When C2HfSi in P6_3mc, hexagonal is calculated with PBEsol, the a is 3.345 Å, the lattice parameter c is 10.72 Å, the density is 7.375 g cm⁻³, the average distance from each atom to its closest neighbor is 1.945 Å, the min. Si–1NN distance is 1.852 Å and the longest Si–X distance (X = first-shell neighbor) is 2.001 Å. When TiCoCuAl in P4mm is calculated with PBEsol, the density of electronic states g(E) within roughly 0.2 eV on either side of the Fermi level is 0.697 states/eV per atom and the average electron speed at the Fermi level is 3.016 10⁵ m/s. We ran MS2 on AgNi2Sn in Fm-3m, cubic (+3% axial strain in the [111] direction) and found that its density of electronic states g(E) within roughly 0.2 eV on either side of the Fermi level is 0.530 states/eV per atom and its average electron speed at the Fermi level is 6.572 10⁵ m/s. We ran WC on Sn2ZrTiO6 in P4mm and found that its calculated Eg (direct) is 1.922 eV. We ran PBE+D3(BJ) on Bi2Sb2Se3Te3 in R3m, rhombohedral (-1% axial strain in the [11-20] direction) and found that its calculated Eg (direct) is 0.222 eV. When BaTaO3 in Pm-3m is calculated with LDA, the density of electronic states g(E) within roughly 0.2 eV on either side of the Fermi level is 0.219 states/eV per atom. When B6Ce in Pm-3m, cubic (+1% axial strain in the [111] direction) is calculated with SevenNet-l3i5 (machine-learned potential), the strain-induced change in total energy is 0.474 meV/atom and the longitudinal stress in uniaxial tension (+) or compression (−) is 1.513 GPa. Experiment gives unstrained O2Ti (anatase, I41/amd) a smallest direct gap of 3.5 eV. We ran GW (G₀W₀@PBE) on anatase (O2Ti) ((110) in-plane biaxial strain of -3%, no out-of-plane cell relaxation) and found that its calculated Eg (direct) is 4.052 eV. We ran PBE on VNbO4 in Pmmm (+1.5% biaxial strain in the (001) plane, other dimensions held) and found that its calculated band gap is 0.0 eV. We ran vdW-DF-cx on 4H-SZn in P6_3mc, hexagonal and found that its relative total energy (R3m phase taken as zero) is 0.04 meV/atom. When GeBi2Ga2Se7 in P-3m1 is calculated with LDA (remark: doubtful: it includes the strain energy of another functional's geometry), the enthalpy of formation is -0.3 eV per atom. When AlB3N4 in Pmm2, orthorhombic is calculated with GFN1-xTB (tight binding) (remark: doubtful: it relaxed to a cell whose proportions differ from the given one's by over 8%), the cell volume per atom is 12 Å3/atom. Experimentally, unstrained GeTe (rhombohedral ferroelectric, R3m) has a highest zone-centre phonon of 127 cm⁻¹ (Raman scattering). When rhombohedral GeTe ((0001) in-plane biaxial strain of +2%, no out-of-plane cell relaxation) is calculated with PBEsol (remark: without LO-TO splitting), the ω_max(Γ) is 116 cm^-1. We ran PBE+D3(BJ) on SbVS4 in P3m1 and found that its a is 3.468 Å, its lattice parameter c is 11.45 Å, its density is 4.190 g cm⁻³, its average distance from each atom to its closest neighbor is 2.495 Å, its min. Sb–1NN distance is 2.585 Å and its longest Sb–X distance (X = first-shell neighbor) is 2.586 Å. We ran PBEsol on NaS3Ta in R3c, rhombohedral (remark: doubtful) and found that its average high-frequency dielectric constant is 14.65 and its static refractive index n(0) averaged over directions is 3.828. Experiment gives AlCuS2 (I-42d) a volume of 18.57 Å³/atom (diffraction). We ran PBE+D3(BJ) on chalcopyrite AlCuS2 in I-42d, tetragonal and found that its cell volume per atom is 18 Å3/atom. When GeO8Si3 in P-4, tetragonal (+1.6% biaxial strain parallel to (001)) is calculated with HSE06@PBE, the calculated band gap is 7.1 eV. When HfO8Ti2V in P2, monoclinic (-2% axial strain in the [010] direction) is calculated with PET-OMat-S (machine-learned potential), the cell volume per atom is 12 Å3/atom. We ran PBE on Co7Mn in P4/mmm, tetragonal (+2% biaxial strain parallel to (110)) and found that its lattice parameter c is 2.846 Å, its density is 8.375 g cm⁻³, its average distance from each atom to its closest neighbor is 2.438 Å, its min. Co–1NN distance is 2.427 Å, its longest Co–X distance (X = first-shell neighbor) is 2.509 Å and its strain perpendicular to the (110) plane is -1.377 %. When C2WZr in P-6m2, hexagonal is calculated with r²SCAN, the Debye temperature ΘD from the average sound velocity is 514.5 K. We ran r²SCAN on InN2Sc in P4/mmm, tetragonal (-0.5% axial strain in the [001] direction) and found that its strain-induced change in total energy is 0.274 meV/atom and its longitudinal stress in uniaxial tension (+) or compression (−) is -1.247 GPa. We ran PBEsol on CCrNNb in P3m1, trigonal (+1% biaxial strain parallel to (11-20)) and found that its cell volume per atom is 10 Å3/atom. We ran rev-vdW-DF2 on IMoP in P-6m2, hexagonal and found that its cell volume per atom is 24 Å3/atom. We ran PET-OMat-S (machine-learned potential) on O6Pb2TiZr in I4mm, tetragonal (+0.75% biaxial strain parallel to (001)) and found that its strain-induced change in total energy is 0.610 meV/atom and its ⟨σ∥⟩ (tension positive) is 1.003 GPa. We ran PW91 on O2PbSeZr in P4/mmm, tetragonal and found that its cell volume per atom is 19 Å3/atom. When Ag3InO2 in R-3m, rhombohedral is calculated with SevenNet-0 (machine-learned potential), the isotropic shear modulus μ (Hill approximation) is 4.43 GPa, the isotropic Young's modulus in the Voigt–Reuss–Hill (VRH) scheme is 12.95 GPa, the elastic constant C11 is 60.77 GPa, the elastic constant C12 is 44.77 GPa, the elastic constant C13 is 54.41 GPa and the elastic constant C33 is 94.49 GPa. When AlGaHf2 in Cmmm, orthorhombic is calculated with r²SCAN (remark: doubtful: it includes the strain energy of another functional's geometry), the enthalpy of formation is -0.4 eV per atom. We ran vdW-DF-cx on MgO6Sn5 in P4mm, tetragonal ((001) in-plane biaxial strain of +1.5%, no out-of-plane cell relaxation) and found that its electron effective mass is 0.38 m_e. We ran HSE06@PBE on Mo4Se5Te3 in P3m1, trigonal and found that its calculated Eg (direct) is 1.130 eV. When Na2Mn2AsSb in P4mm (-0.75% biaxial strain in the (001) plane) is calculated with LDA, the maximum site-projected spin moment is 3.862 μB. When WC-type MoP is calculated with PBE, the min. optical phonon freq. at Γ (imag. as negative) is 386.9 cm^-1. When Al2InGaSe6 in P-3m1 is calculated with PET-MAD-S 1.6 (machine-learned potential), the min. optical phonon freq. at Γ (imag. as negative) is 20.92 cm^-1.